DFT results

| Compound | Symmetry | System | Theory | Result | experiment |
|---|---|---|---|---|---|
| CuBe4O5 | P-4m2, no. 115 | - | r2SCAN+U | calculated minimum direct band gap 1.32 eV | - |
| K4Mg2OsTaO6F6 | P3m1, no. 156 | - | HSE06 | calculated minimum direct band gap 1.38 eV | - |
| lithium tetrahydroborate (LiBH4) | P42/m, no. 84 | - | r2SCAN | calculated minimum direct band gap 6.22 eV | - |
| BaSrBe4P4 | Cmmm, no. 65 | - | HSE06 | calculated minimum direct band gap 1.25 eV | - |
| Al2CO | Pbca | no spin | r2SCAN+rVV10 | calculated minimum direct band gap 3.39 eV | - |
| Cs4BiCu6SbF22 | Pm, no. 6 | - | r2SCAN+U | calculated minimum direct band gap 2.76 eV | - |
| HgBeTe2 | Pna21 | - | HSE06 | calculated minimum direct band gap 1.89 eV; calculated E_g^SOC 1.56 eV | - |
| LiMgGe3N5 | Cc, no. 9 | NSP calculation | r2SCAN | calculated minimum direct band gap 2.79 eV | - |
| GeVO3 | R-3 | - | r2SCAN+U | calculated minimum direct band gap 1.84 eV | - |
| Sc2InN3 | P-3m1, no. 164 | - | r2SCAN | calculated minimum direct band gap 0.75 eV | - |
| Hf2MoO7 | P-1, no. 2 | - | r2SCAN+rVV10 | calculated minimum direct band gap 2.27 eV | - |
| In2NbO5 | Pc, no. 7 | - | r2SCAN | calculated minimum direct band gap 1.16 eV | - |
| TlFeTe2 | P21/c, no. 14 | - | HSE06 | calculated minimum direct band gap 1.23 eV; calculated E_g^SOC 1.18 eV | TlFeTe2 (phase not stated): band gap 0.42 eV (electrical conductivity vs temperature) |
| ZnAl2SiO6 | Cmcm, no. 63 | - | r2SCAN | calculated minimum direct band gap 4.70 eV | - |
| Na4Cu2NiF10 | P21 | - | HSE06 | calculated minimum direct band gap 3.80 eV | - |
| CdZn3O4 | I-42m, no. 121 | - | HSE06 | calculated minimum direct band gap 1.89 eV | CdZn3O4 (alloy, P63mc): band gap 2.46 eV (film, near-band-edge luminescence) |